Computed values

Crystal & Symmetry & System & Functional & Remark & Result & experiment \\
\hline
tetragonal K₂CdGeO₄ & I4̄ & - & HSE06 hybrid DFT & - & calculated least direct gap 4.05 eV & - \\
ZrVSi & I4/mmm & - & r2SCAN meta-GGA & - & calculated band gap 0.0 eV & - \\
half-Heusler ScPtSb & F4̄3m & - & r2SCAN meta-GGA & - & energy of the cheapest swap of two unlike atoms 4.89 eV & - \\
reidite (ZrSiO₄) & - & - & r2SCAN meta-GGA & - & density 5.15 g/cm³; energy above competing phases 69 meV/atom; cohesive energy 6.95 eV/atom & density 5.16 g/cm³ (reidite, scheelite type) \\
InSbO4 & I41md & - & r²SCAN+rVV10 & - & density 6.83 g/cm³; energy above competing phases 40 meV/atom; cohesive energy 4.56 eV/atom & InSbO4 (tetragonal, P42/mnm): density 6.89 g/cm³ (calculated from lattice parameters) \\
trigonal K₂Ca₂Si₂O₇ & P3̄1m & - & r2SCAN meta-GGA & - & electronic permittivity by r2SCAN 2.80 & - \\
chalcopyrite AgAlSe₂ & I4̄2d & - & HSE06 hybrid DFT & - & calculated least direct gap 2.34 eV & band gap 2.55 eV \\
WS2, doped with 10^17 cm⁻³ Nb, grown at 900 °C with anion share 0 & - & - & VASP (PBEsol with hybrid band edges) & an upper limit & log10 of the compensating charge per cm³ 12 & - \\
LaRuSn & P4/nmm & - & r2SCAN meta-GGA & - & energy of formation -0.6 eV per atom & - \\
−1%-strained NC–Si–NH–Si(NH)(O)–F dimer structure & - & - & Quantum ESPRESSO (PBE, equivalent core) & - & O 1s shift -0.62 eV; Si 2p shift of the right atom 3.36 eV & - \\
monoclinic K₄MgCdO₄ (potassium magnesium cadmium oxide) & C2 & - & r2SCAN meta-GGA & - & net moment 0.0 μB per atom & - \\
TbCuSb2 & P4/nmm & - & r2SCAN meta-GGA & - & energy of formation -0.7 eV per atom & - \\
tetragonal ThRe₂Si₂C & P4/mmm & - & r2SCAN meta-GGA & - & density 12.08 g/cm³; energy above competing phases 87 meV/atom; cohesive energy 6.77 eV/atom; states at Fermi level 0.65 per eV per atom & - \\
tetragonal Nd₄CdS₅F₄ & P4/nmm & - & r2SCAN meta-GGA & - & energy of formation -3.0 eV per atom & - \\
trigonal PbCuI₃ (lead copper iodide) & P3m1 & orbitals: Cu I Pb & r²SCAN+rVV10 & - & calculated excess of a free layer's least direct gap over its band gap 0.00 eV; depth of a free layer's highest filled level below the vacuum's 4.84 eV; step in the vacuum level across a free layer 0.91 eV; calculated excess of a free layer's band gap over the crystal's -0.21 eV; net moment of a free layer 0 μB per nm² & - \\
trigonal PbBiSbO₆ & P312 & - & r²SCAN+rVV10 & - & volume 14 Å³ per atom & - \\
orthorhombic Ac₂MgO₄ (actinium magnesium oxide) & Cmce & - & r2SCAN meta-GGA & - & energy of formation -3.4 eV per atom & - \\
Al-doped 4H-SiC (N_Al = 10^18.7 cm⁻³, T_growth = 1500 °C, anion share = 1) & - & - & our DFT code (r²SCAN) & - & log10 of the holes per cm³ 17.99; supersaturation -0.820 eV & - \\
orthorhombic Ba₅W₂O₁₁ (barium tungsten oxide) & Immm & - & r²SCAN+rVV10 & - & density 7.03 g/cm³; energy above competing phases 70 meV/atom; cohesive energy 6.23 eV/atom & - \\
Cs2Li2GeO4 & P-1 & - & r2SCAN meta-GGA & - & density 4.59 g/cm³; energy above competing phases -23 meV/atom; cohesive energy 4.17 eV/atom & - \\
ReRh2Pt & P4mm & - & r2SCAN meta-GGA & - & density 17.03 g/cm³; cohesive energy 6.14 eV/atom; states at Fermi level 0.936 per eV per atom & - \\
orthorhombic KNaMoO₄ (potassium sodium molybdenum oxide) & Cmcm & - & r2SCAN meta-GGA & - & density 3.14 g/cm³; energy above competing phases 32 meV/atom; cohesive energy 4.93 eV/atom & - \\
orthorhombic HgCd₂F₆ (mercury cadmium fluoride) & Immm & - & r²SCAN+rVV10 & - & density-of-states mass of the electrons 0.39 mₑ; electron mass in the lightest direction 0.39 mₑ; electron mass in the heaviest direction 0.40 mₑ; electrons' distance to the next band at their edge 4.28 eV; density-of-states mass of the holes 8.74 mₑ; hole mass in the lightest direction 2.68 mₑ & - \\
trigonal Cu₂MgTe₂ (copper magnesium telluride) & P3̄m1 & - & r2SCAN meta-GGA & - & volume 22 Å³ per atom & - \\